Simulation summary

Task: estimate the PBE result for Sc₄Te₂Se (R3̄m).
Answer: DOS within ~0.2 eV of EF 0.987 states/eV per atom

Task: estimate the PBE result for RbLiAu₂ (P4/mmm) (at a pressure of 2 GPa).
Answer: DOS within ~0.2 eV of EF 0.207 states/eV per atom

Task: estimate the LDA result for TiNiSi₂ (P4/mmm).
Answer: DOS within ~0.2 eV of EF 0.478 states/eV per atom

Q: What does r2SCAN give for Ni₆Si₂Ge (P6̄) (at a pressure of 5 GPa)?
A: The DOS within ~0.2 eV of EF is 0.283 states/eV per atom.

Task: estimate the LAK result for CoPd (P6̄m2).
Answer: DOS within ~0.2 eV of EF 0.944 states/eV per atom, mean Fermi velocity ⟨vF⟩ 3.366 10⁵ m/s, spin polarization P close to the Fermi level -75.60 % and largest local magnetic moment (spin contribution) 2.188 Bohr magnetons
Measurements on CoPd (phase not stated) find an ordered moment of 2 μB (for Co, neutron diffraction).

Task: estimate the PBEsol result for LuScMn2O6 (P-3m1).
Answer: DOS within ~0.2 eV of EF 0.134 states/eV per atom and largest local magnetic moment (spin contribution) 3.500 Bohr magnetons

Q: What does PBE+D3(BJ) give for TaSe₂ (P6₃/mmc) (under biaxial strain of +0.75% in the (0001) plane)?
A: The DOS within ~0.2 eV of EF is 0.817 states/eV per atom.

Q: What does LDA give for Mn2Ni (I4/mmm) (remark: not the ground state)?
A: The DOS within ~0.2 eV of EF is 1.720 states/eV per atom, the mean Fermi velocity ⟨vF⟩ is 2.253 10⁵ m/s, the spin polarization P close to the Fermi level is -0.38 % and the largest local magnetic moment (spin contribution) is 0.048 Bohr magnetons.

Q: What does r2SCAN+rVV10 give for Pb4CI4 (I4/mmm)?
A: The DOS within ~0.2 eV of EF is 0.323 states/eV per atom.

Q: What does RPBE give for MnFe₇ (Cmmm) (remark: doubtful)?
A: The DOS within ~0.2 eV of EF is 1.049 states/eV per atom, the spin polarization P close to the Fermi level is 26.11 % and the largest local magnetic moment (spin contribution) is 2.297 Bohr magnetons.

Task: estimate the revPBE result for HfGa (P6̄m2).
Answer: DOS within ~0.2 eV of EF 1.076 states/eV per atom and mean Fermi velocity ⟨vF⟩ 3.802 10⁵ m/s

Q: What does PBE give for Pb₂NbHfO₆ (P4/mmm)?
A: The DOS within ~0.2 eV of EF is 0.390 states/eV per atom.

Task: estimate the PBE result for PdAuSn₈ (C222) (under biaxial strain of +1% in the (001) plane).
Answer: DOS within ~0.2 eV of EF 0.436 states/eV per atom and mean in-plane stress σ∥ (positive = tensile) 0.818 GPa

Task: estimate the LDA result for Si₃C₂Ge (I4̄m2).
Answer: DOS within ~0.2 eV of EF 0.186 states/eV per atom

Task: estimate the r2SCAN result for CoVAs₂ (Pmn2₁).
Answer: DOS within ~0.2 eV of EF 0.148 states/eV per atom, spin polarization P close to the Fermi level -8.67 % and largest local magnetic moment (spin contribution) 1.342 Bohr magnetons

Task: estimate the PBEsol result for SrAg2ZrSn2 (R3m).
Answer: DOS within ~0.2 eV of EF 0.198 states/eV per atom

Q: What does PBE+D3(BJ) give for Ti₂S₃Se (P3m1) (-2.4% biaxial strain in (0001), no Poisson relaxation)?
A: The DOS within ~0.2 eV of EF is 0.291 states/eV per atom, the E_strain is 12.20 meV/atom and the mean in-plane stress σ∥ (positive = tensile) is -4.175 GPa.

Task: estimate the PBEsol+U result for rutile CrO₂ (P4₂/mnm) (+1.5% [001] uniaxial strain, lateral dimensions fixed).
Answer: DOS within ~0.2 eV of EF 0.135 states/eV per atom, spin polarization P close to the Fermi level 100 % and largest local magnetic moment (spin contribution) 2.359 Bohr magnetons

Task: estimate the PBEsol result for TaHf₂V₂N₅ (R3m) (at a pressure of 4 GPa).
Answer: DOS within ~0.2 eV of EF 0.608 states/eV per atom

Task: estimate the PBE result for TiCrN₂ (P3̄m1) (at a pressure of 15 GPa) (remark: doubtful).
Answer: DOS within ~0.2 eV of EF 0.463 states/eV per atom and mean Fermi velocity ⟨vF⟩ 2.469 10⁵ m/s

Task: estimate the WC result for Ni₃Pd₃Sn₂ (Pm) (constrained to the Ni₃Cu₃Sn₂ lattice).
Answer: DOS within ~0.2 eV of EF 0.470 states/eV per atom

Task: estimate the r2SCAN+rVV10 result for CdSnTe₂ (P4mm).
Answer: DOS within ~0.2 eV of EF 0.269 states/eV per atom and mean Fermi velocity ⟨vF⟩ 5.355 10⁵ m/s

Q: What does SCAN give for CdNbSb₂ (P3m1)?
A: The DOS within ~0.2 eV of EF is 0.867 states/eV per atom and the mean Fermi velocity ⟨vF⟩ is 2.549 10⁵ m/s.

Q: What does PBEsol give for RbSrFe₄As₄ (C2/m)?
A: The DOS within ~0.2 eV of EF is 0.796 states/eV per atom and the spin polarization P close to the Fermi level is -32.70 %.

Task: estimate the TPSS result for L12 MgAg₃ (under biaxial strain of +0.5% in the (001) plane).
Answer: DOS within ~0.2 eV of EF 0.287 states/eV per atom, mean Fermi velocity ⟨vF⟩ 12.65 10⁵ m/s, E_strain 0.353 meV/atom and mean in-plane stress σ∥ (positive = tensile) 0.560 GPa

Task: estimate the PBEsol result for TiCo₂Al (P4/mmm).
Answer: DOS within ~0.2 eV of EF 0.609 states/eV per atom, mean Fermi velocity ⟨vF⟩ 2.778 10⁵ m/s, spin polarization P close to the Fermi level 32.19 % and largest local magnetic moment (spin contribution) 0.561 Bohr magnetons
Experiment gives TiCo2Al (Fm-3m) an ordered moment of 0.35 μB (for Co).

Task: estimate the LDA result for AuInO2 (P63/mmc) (-1.2% uniaxial strain along [11-20]) (remark: doubtful).
Answer: DOS within ~0.2 eV of EF 0.065 states/eV per atom

Q: What does LDA give for TaPtSe₂Te₂ (P3m1)?
A: The DOS within ~0.2 eV of EF is 0.498 states/eV per atom.

Task: estimate the rev-vdW-DF2 result for WC (R3m) (under biaxial strain of -3.6% in the (0001) plane).
Answer: DOS within ~0.2 eV of EF 0.362 states/eV per atom, mean Fermi velocity ⟨vF⟩ 4.502 10⁵ m/s, E_strain 64.65 meV/atom and mean in-plane stress σ∥ (positive = tensile) -29.38 GPa

Q: What does PBEsol give for Sb (Im3̄m)?
A: The DOS within ~0.2 eV of EF is 0.628 states/eV per atom and the mean Fermi velocity ⟨vF⟩ is 14.13 10⁵ m/s.

Task: estimate the LDA (VWN) result for MnRu₄ (R3̄m) (constrained to the MnFe₄ lattice).
Answer: DOS within ~0.2 eV of EF 0.803 states/eV per atom

Q: What does PBE give for hcp Tm (P63/mmc) (-1% uniaxial strain along [11-20])?
A: The DOS within ~0.2 eV of EF is 11.09 states/eV per atom, the mean Fermi velocity ⟨vF⟩ is 0.342 10⁵ m/s, the spin polarization P close to the Fermi level is -91.27 % and the largest local magnetic moment (spin contribution) is 1.210 Bohr magnetons.
Experiment gives unstrained Tm (hexagonal, P63/mmc) an ordered moment of 7 μB (for Tm, neutron diffraction).